DFT results

r²SCAN run on L12 TiPt3 (Pm-3m), (311) surface, 7.1 Å film finished: mean nearest-neighbour distance = 2.569 Å, slab thickness between the outermost nuclei = 5.720 Å, minimum distance between any two atoms = 2.419 Å
GGA-PBEsol run on GaAl3P2As2 (P3m1), neutral As-on-P antisite (next to 4 Al), 32-atom cell, from the pure elements finished: E_f = 0.28 eV
GGA-PBEsol run on ZnWSe4 (Pnc2) finished: R at 589 nm = 51.76 %, RI at 589 nm = 2.481, k (589 nm) = 2.908, RI at 193 nm = 1.926, k (193 nm) = 1.851
GGA-PBEsol run on Ta2V3Rh (P63/mmc), Ti_Ta defect, 1 in 12 finished: ΔE_sub = 0.01 eV
HSE run on Nb2ZrVB3 (Cm) finished: theoretical band gap Eg = 0.00 eV
SevenNet-0 (machine-learned potential) run on Ti3Pt5 (P4/mmm) finished: mean atomic volume = 15.9 Å³/atom; vs observed: Ti3Pt5 (Ibam): volume 15.21 Å³/atom (diffraction)
r2SCAN+SOC run on Zr2TaS6, neutral Ta_Zr defect in a sheet, 27-atom cell (remark: doubtful: the cells may differ in a second way, such as a distortion that only some of them made, so their differences needn't come from the stated change) finished: electronic DOS in a window of about ±0.4 eV centered on the Fermi energy = 0.278 states/eV per atom
GGA-PBEsol run on AgZnVO4 (I-4), (100) facet, 5.1 Å film finished: ionisation energy = 6.78 eV
r²SCAN run on Rh6In3B2Sn2 (P-62m) finished: cell length a = 6.564 Å, unit-cell edge length c = 5.622 Å
PBE0 run on alpha-AgGaO2 finished: theoretical width of the largest electronic gap close to EF = 2.748 eV, theoretical E_gap (HOMO-LUMO) = 2.748 eV; vs observed: band gap 2.38 eV (α, delafossite)
HSE run on AuCu5Sn6 (R-3) finished: electronic DOS in a window of about ±0.4 eV centered on the Fermi energy = 0.284 states/eV per atom
HSE run on SnPtO4, isolated sheet finished: CBM depth below vacuum = 4.69 eV
r²SCAN run on Y3SeS2 (P-3m1), Hf_Y defect (next to 6 S), 1 in 12 finished: ΔE_sub = 2.30 eV
PET-OMat-S (machine-learned potential) run on PbSnSTe (Cm) finished: ΔHf = -0.40 eV/atom
WC run on zinc-blende AlAs (F-43m) finished: theoretical minimum vertical band gap = 1.872 eV; vs observed: smallest direct gap 3.1 eV (300 K, at Gamma)
GGA-PBEsol run on Al6N5P (P31m), C_P defect, 1 in 6 finished: M_tot per cell = 0.933 μ_B, largest single-site spin moment (m_max) = 0.063 μ_B